Simulation summary

ferrosilite (ferrous metasilicate) (Pbca); RPBE; theoretical smallest valence-to-conduction band separation at the same k-point 0.75 eV
Li2In2GeS6 (Cc), geometry: r2SCAN; evGW0; theoretical smallest valence-to-conduction band separation at the same k-point 3.97 eV; vs experiment: band gap 3.45 eV
Na2ZnGe2Se6 (I4/mcm), using the r2SCAN-rVV10 relaxed structure; G0W0 from r2SCAN; theoretical smallest valence-to-conduction band separation at the same k-point 2.94 eV
Mg2GeSe4 (Pnma), geometry: r2SCAN; HSE06 with spin-orbit coupling; theoretical smallest valence-to-conduction band separation at the same k-point 2.45 eV; vs experiment: band gap 2.02 eV (orthorhombic, single crystal)
δ-yttrium sulfide, geometry: r2SCAN; HSE06 hybrid DFT; theoretical smallest valence-to-conduction band separation at the same k-point 2.38 eV; vs experiment: band gap 2.58 eV (monoclinic)
stibnite antimony trisulfide (Pnma), using the r2SCAN-rVV10 relaxed structure; evGW0; theoretical smallest valence-to-conduction band separation at the same k-point 2.10 eV; vs experiment: smallest direct gap 1.72 eV (single crystal, direct, optical absorption)
monoclinic aluminum molybdate; DFT (PBEsol); theoretical smallest valence-to-conduction band separation at the same k-point 3.86 eV
lithium gallate (LiGaO2) (Pna2_1), geometry: r2SCAN; HSE06 with spin-orbit coupling; theoretical smallest valence-to-conduction band separation at the same k-point 5.09 eV; vs experiment: band gap 5.6 eV (orthorhombic)
triclinic ruthenium tetraphosphide; AM05; theoretical smallest valence-to-conduction band separation at the same k-point 1.26 eV; vs experiment: band gap 0.64 eV (h, triclinic, powder, 400 to 550 K, thermal gap, twice the resistivity activation energy, resistivity vs temperature)
NaYbS2 (R-3m); r2SCAN0; theoretical smallest valence-to-conduction band separation at the same k-point 3.95 eV
strontium tetraborate (SrB4O7) (Pmn2_1); r2SCAN meta-GGA; theoretical smallest valence-to-conduction band separation at the same k-point 8.38 eV
Na2In2GeS6 (Cc); HSE06 hybrid DFT; theoretical smallest valence-to-conduction band separation at the same k-point 3.43 eV; vs experiment: band gap 3.17 eV (powder, 298 K, UV-vis diffuse reflectance)
wurtzite-stannite Cu2CdGeS4 (Pmn21), on the r2SCAN structure; DD-r2SCANH with spin-orbit coupling; theoretical smallest valence-to-conduction band separation at the same k-point 1.68 eV; vs experiment: band gap 2.04 eV (powder, external quantum efficiency edge)
Pb3(B3O7)(NO3) (Pnma), geometry: r2SCAN; PBE0; theoretical smallest valence-to-conduction band separation at the same k-point 5.23 eV
vanadium(III) oxychloride (VOCl) (Pmmn), at the r2SCAN+U+rVV10 geometry; PBE0; theoretical smallest valence-to-conduction band separation at the same k-point 3.91 eV; vs experiment: band gap 2.0 eV (orthorhombic layered oxyhalide (FeOCl type), optical absorption)
Sr2YTaO6 (P21/c); r2SCAN+D3; theoretical smallest valence-to-conduction band separation at the same k-point 4.49 eV; vs experiment: band gap 4.7 eV (powder, diffuse reflectance)
cadmium tin phosphide chalcopyrite; r2SCANh; theoretical smallest valence-to-conduction band separation at the same k-point 1.28 eV; vs experiment: band gap 1.17 eV (chalcopyrite, 298 K, direct)
1T-zirconium disulfide (P-3m1), using the r2SCAN-rVV10 relaxed structure; HSE06 with spin-orbit coupling; theoretical smallest valence-to-conduction band separation at the same k-point 2.37 eV
neighborite (sodium magnesium fluoride); vdW-DF-cx; theoretical smallest valence-to-conduction band separation at the same k-point 7.05 eV
B2 cesium auride, geometry: r2SCAN; QSGW with the vertex; theoretical smallest valence-to-conduction band separation at the same k-point 3.52 eV
smithsonite (ZnCO3) (R-3c); B3LYP; theoretical smallest valence-to-conduction band separation at the same k-point 6.93 eV
Tl2TeBr6 (P4/mnc), using the r2SCAN-rVV10 relaxed structure; LAK; theoretical smallest valence-to-conduction band separation at the same k-point 2.50 eV; vs experiment: optical gap 2.06 eV (optical)
SiP2O7 (Pa-3); HSE06 hybrid DFT; theoretical smallest valence-to-conduction band separation at the same k-point 7.97 eV
thallium lead iodide (TlPbI3) (Cmcm), using the r2SCAN-rVV10 relaxed structure; G0W0 from r2SCAN; theoretical smallest valence-to-conduction band separation at the same k-point 3.36 eV; vs experiment: band gap 2.17 eV (single crystal, UV-vis-IR absorption spectroscopy)
vacancy-ordered double perovskite cesium tellurium bromide; revPBE+D3; theoretical smallest valence-to-conduction band separation at the same k-point 2.29 eV
CaZnOS (P63mc); HSE06 hybrid DFT; theoretical smallest valence-to-conduction band separation at the same k-point 3.96 eV; vs experiment: band gap 3.7 eV (experimental value quoted from Sambrook et al. 2007)
LaSbS2Br2 (P2_1/c), using the r2SCAN-rVV10 relaxed structure; PBE0; theoretical smallest valence-to-conduction band separation at the same k-point 3.73 eV
chalcopyrite zinc germanium arsenide (I-42d), geometry: r2SCAN; G0W0 from HSE06; theoretical smallest valence-to-conduction band separation at the same k-point 1.23 eV; vs experiment: band gap 1.15 eV
sodium lutetium sulfide (NaLuS2) (R-3m), geometry: r2SCAN; B3LYP; theoretical smallest valence-to-conduction band separation at the same k-point 4.74 eV
antimony pentoxide (Sb2O5) (C2/c); revPBE+D3; theoretical smallest valence-to-conduction band separation at the same k-point 0.78 eV
antifluorite Na2Se (Fm-3m); DFT (PBEsol); theoretical smallest valence-to-conduction band separation at the same k-point 1.98 eV
NaSmP2S6 (P2_1/c); vdW-DF3-opt2 (remark: 4f levels left out); theoretical smallest valence-to-conduction band separation at the same k-point 2.75 eV